First-principles data

YSc2BN4 (I4/mmm, #139)
functional: r2SCAN+SOC
remark: doubtful: it includes the strain energy of another functional's geometry
ΔH_f: -1.14 eV/atom

ScNbSi2 (Pmn21)
functional: PET-MAD-S 1.6 (machine-learned potential)
ΔH_f: -0.79 eV/atom

CuAl2CGe (P3m1, #156)
functional: GGA-PBE
ΔH_f: 0.26 eV/atom

HMnO2 (Cmcm, #63)
functional: r²SCAN
ΔH_f: -1.66 eV/atom
experiment: HMnO2 (monoclinic, P21/c): formation enthalpy -577 kJ/mol (298 K)

SnHgS2 (P-4m2, #115)
functional: GGA-PBEsol
ΔH_f: -0.12 eV/atom

K3NbO8 (I-42m)
functional: vdW-DF-cx
ΔH_f: -1.67 eV/atom

Sc6GaC2Bi (P4/mmm)
functional: LDA
ΔH_f: -0.79 eV/atom

Mo2CrB2 (P4/mbm, #127)
functional: GGA-PBE
ΔH_f: -0.46 eV/atom

FeOsBi2I2 (P2/m, #10)
functional: GGA-PBEsol
remark: doubtful
ΔH_f: 0.20 eV/atom

La3Ir8Ag (R3m, #160)
functional: r2SCAN+D3(BJ)+SOC
remark: doubtful: it includes the strain energy of another functional's geometry
ΔH_f: -0.53 eV/atom

ScAuZr2O6 (I-42m, #121)
functional: GGA-PBEsol
ΔH_f: -2.67 eV/atom

Ba2TiSnO6 (P4/mmm, #123)
functional: GGA-PBEsol
ΔH_f: -2.80 eV/atom

ScCoNiSi3 (I4/mmm, #139)
functional: GGA-PBE
ΔH_f: -0.64 eV/atom

AuCd (P63/mmc)
functional: PET-OMAD-S (machine-learned potential)
ΔH_f: -0.12 eV/atom
experiment: AuCd (Pm-3m): formation enthalpy -37.8 kJ/mol

Sn3Si3C4Ge2 (P3m1)
functional: vdW-DF-cx
remark: doubtful: it includes the strain energy of another functional's geometry
ΔH_f: 0.46 eV/atom

HgZnS2 (P6_3mc, #186)
functional: LDA
ΔH_f: -0.51 eV/atom

InAlC (F-43m, #216)
functional: MACE-MPA-0 (machine-learned potential)
ΔH_f: 1.10 eV/atom

Ag2PbAsI (P3m1)
functional: SCAN
ΔH_f: -0.15 eV/atom

MgLaYO4 (I4mm, #107)
functional: LDA
remark: doubtful: it includes the strain energy of another functional's geometry
ΔH_f: -3.49 eV/atom

Mg23Gd6C (Fm-3m, #225)
functional: PBE+U
ΔH_f: -0.08 eV/atom

InBiS2 (P-6m2, #187)
functional: GGA-PBEsol
ΔH_f: -0.12 eV/atom

ZnBi2Te4 (R-3m, #166)
functional: LDA
ΔH_f: -0.17 eV/atom

RuBiO3 (Pm-3m, #221)
functional: GGA-PBEsol
ΔH_f: -0.77 eV/atom

Ti3Mo3C5 (Cm)
functional: GGA-PBE
ΔH_f: -0.60 eV/atom